Computed values

| Compound | Space group | Method | K0 [GPa] | experiment |
|---|---|---|---|---|
| In2Ga2BAlAs6 | Cm | PET-MAD-S 1.6 (machine-learned potential) | 67 | - |
| Cu4Br3Cl | P-43m | r2SCAN | 51 | - |
| Hf3Zn2CoGa3 | P-6 | PET-OMat-S (machine-learned potential) | 114 | - |
| CrFeSb2 | P-3m1 | PET-OMat-S (machine-learned potential) | 81 | - |
| SrZrO3 | P4/mbm | rigid-ion Morse (force field) | 163 | SrZrO3 (Pnma): bulk modulus 157 GPa (powder, quoted from McKnight et al. and Knight and Bull) |
| MgCd4ZnSe5S | Pm | MACE-MPA-0 (machine-learned potential) | 44 | - |
| Sc4AlRu3 | Im-3m | r2SCAN | 134 | - |
| Sc3Ta3AlGaN2 | Amm2 | PET-OMAD-S (machine-learned potential) | 139 | - |